| Crystal | Symmetry | Case | Functional | Volume [Å³ per atom] | measured |
|---|---|---|---|---|---|
| Ni4Pt3 | Immm | no spin | PBEsol | 12.4 | - |
| Ag3ScAs2O8 | C2/m | - | r2SCAN | 13.4 | - |
| Ga2Mn5Si | I4/mmm | - | r2SCAN | 13.3 | - |
| MnPbNa2P2O8 | P-3m1 | - | r2SCAN | 12.2 | - |
| ZrPd5Zn | P4/mmm | - | HSE06 | 16.2 | - |
| MgK2IBr3 | Immm | at 1.5 GPa | SevenNet-0 (machine-learned potential) | 34.3 | - |
| MnP-type SnPd | - | - | r2SCAN | 19.5 | volume = 18.74 Å³/atom (diffraction) |
| Ni6CoSb | P4/mmm | - | PET-OMat-S (machine-learned potential) | 11.9 | - |